At the EAM (force field) level, orthorhombic FePt₂Ni₂ in Imm2 shows a lowest zone-center optical phonon frequency (negative if imaginary) of 65.74 cm^-1.
According to PBE, CoCu3 in Pmmm (+3% biaxial strain in the (001) plane) has an atomic volume of 12.1 A^3/atom.
According to PBE, cubic perovskite SrNbO3 in Pm-3m (-1.5% uniaxial strain along [110]) (remark: doubtful) has a density of electronic states g(E) within roughly 0.2 eV on either side of the Fermi level of 0.250 states/eV per atom.
According to PBEsol, a nanosheet of ordered Cd₀.₅Zn₀.₅Cl₂ has a mean nearest-neighbour distance of 2.484 angstrom, a separation of the outermost nuclei along the surface normal of 2.838 angstrom, a lattice parameter a of 3.648 angstrom, a b lattice parameter of 6.381 angstrom and an avg. NN distance at the Cd site (6 neighbors) of 2.605 angstrom.
According to PW91, monoclinic IrTe₂ (iridium ditelluride) in C2/m (biaxial ε∥ = -1%, (001) plane) has an atomic volume of 24.8 A^3/atom. Experimentally, unstrained IrTe2 (C2) has a volume of 23.77 Å³/atom (100 K, diffraction).
At the HSE06@PBE level, HfSn3Se8 in P-3m1 (-1.2% biaxial strain in the (0001) plane) shows a calculated lowest direct bandgap of 0.794 eV.
At the PBE level, hexagonal VWN₂ in P-6m2 shows an atomic volume of 9.5 A^3/atom.
According to PET-OMat-S (machine-learned potential), orthorhombic Nb₃W₂Mo₂ in Fmm2 (biaxial ε∥ = +0.75%, (001) plane) has an atomic volume of 17.0 A^3/atom.
According to PBE, trigonal InGaAlAs₃ in P3m1 has an E_f of -0.33 eV atom⁻¹.
At the r²SCAN level, orthorhombic SnSi₂O₆ in C222 (remark: doubtful: it includes the strain energy of another functional's geometry) shows an E_f of -2.50 eV atom⁻¹.
According to PBEsol, hexagonal Ga₂Se₃ (gallium(III) selenide) in P6₁22 (pressurized to 3 GPa) has an atomic volume of 22.8 A^3/atom. Experimentally, Ga2Se3 (Cc) at ambient pressure has a volume of 24.56 Å³/atom (diffraction).
According to PBE+D3(BJ), Mo2Se3Te in P3m1 has an electron effective mass m* of 0.52 m₀.
At the PBEsol level, rhombohedral Ag₅PBr₂ in R-3m shows a density of electronic states g(E) within roughly 0.2 eV on either side of the Fermi level of 0.179 states/eV per atom.
According to MACE-MPA-0 (machine-learned potential), HgZn4S4Se in R3m has an arithmetic mean of the Voigt and Reuss shear moduli of 26.15 GPa, a modulus of elasticity (Hill average) of 68.66 GPa, an elastic constant C11 of 96.03 GPa, an elastic constant C12 of 46.25 GPa, an elastic constant C13 of 37.32 GPa and an elastic constant C33 of 117.4 GPa.
At the MACE-MPA-0+D3(BJ) (machine-learned potential) level, Al4PAsSb2 in Cm (-1% biaxial strain in the (100) plane) shows an E_strained − E_unstrained of 2.074 meV per atom and a mean in-plane stress σ∥ (positive = tensile) of -1.361 GPa.
According to LDA, tetragonal ordered CaZr₀.₅Ti₀.₅O₂S in I4mm has an arithmetic mean of the Voigt and Reuss shear moduli of 44.66 GPa, a modulus of elasticity (Hill average) of 118.0 GPa, an elastic constant C11 of 228.8 GPa, an elastic constant C12 of 58.02 GPa and an elastic constant C13 of 82.43 GPa.